Simulation summary

* SnSe2 (tin(IV) selenide) [Ibam]: r2SCAN+D3(BJ) harmonic average of the effective mass of holes over crystal directions 0.552 m_0
* NiO (nickel monoxide), two-dimensional crystal: LDA net magnetic moment μ 0.5 μB per atom
* Cr3Fe3Ga2C2 [P-4m2]: r2SCAN net magnetic moment μ 1.1 μB per atom
* ZrSiC2 [R3m], +3% biaxial strain in the (0001) plane: PET-OMat-S (machine-learned potential) lowest optical phonon frequency at Γ (imaginary shown as negative) 152.0 cm⁻¹
* Bi3SbSe6, two-dimensional crystal, +2% in-plane uniaxial strain perpendicular to the shortest lattice vector: PBEsol unit cell dimension a 4.063 angstrom, b-axis lattice constant 7.221 angstrom, nearest-neighbor distance averaged over all atoms 2.849 angstrom, thickness between the outermost atoms 6.907 angstrom, shortest center-to-vertex distance in the Se coordination polyhedron 2.741 angstrom, maximum first-shell bond length around selenium 3.091 angstrom
* FeCrSiGe [P21], +0.5% biaxial strain parallel to (100): PBEsol unit cell dimension a 4.568 angstrom, b-axis lattice constant 4.565 angstrom, lattice constant c 4.610 angstrom, ρ 7.207 g/cm³, nearest-neighbor distance averaged over all atoms 2.316 angstrom, shortest center-to-vertex distance in the Si coordination polyhedron 2.259 angstrom
* Sn4GeSi3 [R3m], -0.5% biaxial strain in the (0001) plane: PBEsol atomic volume 27 A^3/atom
* SnZnSe2 [P4mm]: vdW-DF-cx (remark: without LO-TO splitting) top zone-centre optical mode 205 cm⁻¹
* RuWO5 [Amm2], +2.25% biaxial strain parallel to (010): r2SCAN calculated band-gap energy 0.0 eV
* FeCo2Pt [P2/m]: LDA density of electronic states g(E) within roughly 0.2 eV on either side of the Fermi level 0.986 states/eV per atom, ⟨vF⟩ 2.892 10⁵ m/s, spin polarization near EF -45.18 %, largest local magnetic moment (spin contribution) 2.556 μB
* fcc elemental tin: r2SCAN (remark: doubtful: the k-mesh, or the interpolation on it, may be too coarse) energy relative to the I4/mmm phase 23.69 meV per atom
* Ca3PI3 [Pm-3m]: PBE E_f -1.5 eV atom⁻¹
* ordered Mg2Si0.5Ge0.5 [R-3m], +1.6% biaxial strain parallel to (0001): PET-MAD-S 1.6 (machine-learned potential) E_strain 4.397 meV per atom, average in-plane stress (σxx + σyy)/2 (tensile > 0) 1.995 GPa
* PbZrO3 (lead zirconium oxide) [Pm-3m]: LDA ρ 8.299 g/cm³, unit cell dimension a 4.108 angstrom, average distance from the Zr site to its 6 nearest neighbors 2.054 angstrom [measured: density 7.9826 g/cm³ (cubic perovskite, 520 K, X-ray density from lattice constant), a = 4.16 Å (cubic perovskite, paraelectric, 523 K)]
* ferruccite (sodium fluoborate), applied [010]–[001] shear of +3.6%: r2SCAN (remark: without LO-TO splitting) top zone-centre optical mode 1106 cm⁻¹
* Mg2HgO3 [P-3m1]: MACE-MPA-0 (machine-learned potential) atomic volume 11 A^3/atom
* BC2N [P2221]: PBEsol atomic volume 6 A^3/atom
* Rb4MnCu3F12 [Amm2]: PBE+U net magnetic moment μ 0.2 μB per atom
* SbAlSeTe2, sheet: PBE (remark: doubtful) CBM depth below vacuum 4.0 eV
* Ru5CuAl6 [Cmmm]: PW91 density of electronic states g(E) within roughly 0.4 eV on either side of the Fermi level 0.490 states/eV per atom
* thortveitite (Sc2Si2O7) [C2/m], -3% biaxial strain in the (001) plane: PBEsol unit cell dimension a 6.292 angstrom, b-axis lattice constant 8.247 angstrom, lattice constant c 4.828 angstrom, ρ 3.492 g/cm³, nearest-neighbor distance averaged over all atoms 1.705 angstrom, shortest center-to-vertex distance in the Sc coordination polyhedron 2.042 angstrom [measured: Sc2Si2O7 (C2/m): a = 6.503, b = 8.498, c = 4.682 Å (structure refinement, on the paper's own axes); unstrained Sc2Si2O7 (C2/m): density 3.39 g/cm³]
* MoSeS (molybdenum sulfoselenide) [P-3m1], +3.6% biaxial strain parallel to (0001), zero out-of-plane strain: PBE+D3(BJ) nearest-neighbor distance averaged over all atoms 2.472 angstrom, shortest center-to-vertex distance in the Se coordination polyhedron 2.547 angstrom, maximum first-shell bond length around selenium 2.547 angstrom
* ordered In0.5Ga0.5P [P3m1], ordering with P3m1 symmetry, 38% of pairs unlike: LDA E_f -0.3 eV atom⁻¹
* hcp hafnium metal [P63/mmc]: PET-OMAD-S (machine-learned potential) lowest optical phonon frequency at Γ (imaginary shown as negative) 76.24 cm⁻¹